1. Ga3 N4 Y1 (space group P-43m): GFN1-xTB (tight binding) average volume per atom 12 Å^3/atom
2. Al1 Bi2 O6 Ti1 (space group P4/mmm), external pressure of 1.5 GPa: r²SCAN relative volume change -0.740 %
3. rock-salt SrSe (space group Fm-3m): GW (G₀W₀@PBE) calculated min. direct gap 4.168 eV [experimental value: smallest direct gap 4.47 eV (NaCl structure, 2 K, at X)]
4. Na6CdBr8 (space group Fm-3m): PBE+D3 lowest optical-branch frequency at the BZ center (negative for an imaginary mode) 53.58 cm⁻¹
5. Mo1 S1 Se1 (space group P-6m2), (0001) plane strained biaxially by -0.75%: HSE calculated band gap E_g 1.3 eV [experimental value: Mo1 S1 Se1 (Janus 1H monolayer, P3m1): optical gap 1.75 eV (monolayer, 77 K, photoluminescence)]
6. Cd1 Mg1 S4 Zn2 (space group P3m1): PBE+D3(BJ) directional harmonic mean hole mass ⟨1/m_h*⟩⁻¹ 0.544 m0
7. Al1 Co2 Mo1 (space group Fm-3m): GGA-PBE net magnetization 0.7 μB/atom
8. Br1 Cd1 I1 (space group P4/nmm): r²SCAN electronic DOS in a window of about ±0.2 eV centered on the Fermi energy 0.072 states/eV per atom
9. Li1 Nb2 O6 Sr1 (space group Cmmm): MACE-MPA-0 (machine-learned potential) average volume per atom 13 Å^3/atom
10. ordered Mg0.75Zn0.25O (space group Pm-3m): r²SCAN calculated min. direct gap 4.298 eV
11. VF2 (space group P42/mnm), +0.5% biaxial strain in the (001) plane: PBE+U average volume per atom 13 Å^3/atom [experimental value: unstrained VF2 (P42/mnm): volume 12.44 Å³/atom (diffraction)]
12. HfTa2C3 (space group C2/m): GGA-PBE shortest center-to-vertex distance in the Hf coordination polyhedron 2.285 angstrom, maximum first-shell Hf–neighbour separation r_max 2.294 angstrom